Within DFT-HSE06, beta-PbF<sub>2</sub> is found to have a volume of 17.6 Å³/atom. Measurements on it find a volume of 17.38 Å³/atom (diffraction).